Calculated properties

When Sn2TiO6 (P42/mnm, No. 136) is calculated with r2SCAN, the hole polaron level depth (ε_pol − E_VBM) is 1.41 eV and the energy gain upon hole self-trapping is 0.314 eV. When CuLiCO3 (Ibca, No. 73) is calculated with HSE06, the calculated E_gap is 4.2 eV. We ran HSE06 on GaCd2CuSe4 (I-42m, No. 121) and found that its heat of formation is -0.7 eV/atom. We ran HSE06 on ScTl3Se3 (P21/m, No. 11) and found that its calculated direct gap Eg^dir is 1.83 eV and its calculated SOC-corrected band gap is 0.94 eV. When Al2Si2O7 (C2/c) is calculated with DD-RSH-CAM, the calculated E_gap is 9.7 eV. As measured, TaAlCaO5 (P21/c) has a volume of 12.47 Å³/atom (170 K, diffraction). We ran r2SCAN on titanite-type TaAlCaO5 and found that its volume is 13 A^3/atom. When SnCu2Th2(061) surface (Cmmm, No. 65) is calculated with r2SCAN, the work function φ is 3.5 eV. When the (130) surface of Hf3Cu2Ge3 (Cmcm) is calculated with RPBE, the adsorption energy of intact CO2 (RPBE) is -1.99 eV. We ran r2SCAN+rVV10 on BiPd2Rh (Pmma, No. 51) and found that its magnetic moment is 0.0 μ_B/atom. When substitutional Co on the Al site (CoAl) in Al7YN8 (Cm, No. 8) is calculated with r2SCAN, against HSE06's band edges, the donor depth below Ec is 3.50 eV, the energy of the defect's acceptor level (E_VBM = 0) is 2.10 eV, the depth of the deepest CTL from the closest band edge is 2.10 eV, the photon energy ħω_max at the maximum of the defect emission band is 1.87 eV and the classical carrier capture barrier ΔEb is 1.55 eV. When Ba4GaGe3 (Pmm2) is calculated with r2SCAN (remark: the magnetic order is undecided), the maximum local moment m_max is 0.08 μB, the saturation magnetization is 0.02 T and the absolute spin polarisation at the Fermi level is 33 %. When Rb2GeTe5 (I4/mcm, No. 140) is calculated with r2SCAN, the calculated E_gap is 0.6 eV. When Sn2GaNi3(20-21) surface (P6/mmm, No. 191) (spin-restricted) is calculated with r2SCAN, the surface energy per unit area is 1.2 J m⁻². We ran BEEF-vdW, on RPBE's structures on NbHf4N4(001) surface (I4/m, No. 87) and found that its O adsorption energy (BEEF-vdW) is -2.51 eV. We ran r2SCAN on D03 WTa3(110) surface and found that its work function φ is 4.8 eV. When Rh2Sr2Sb (C2/c, No. 15) is calculated with r2SCAN+rVV10, the rigidity modulus is 32 GPa and the Young's modulus of elasticity is 85 GPa.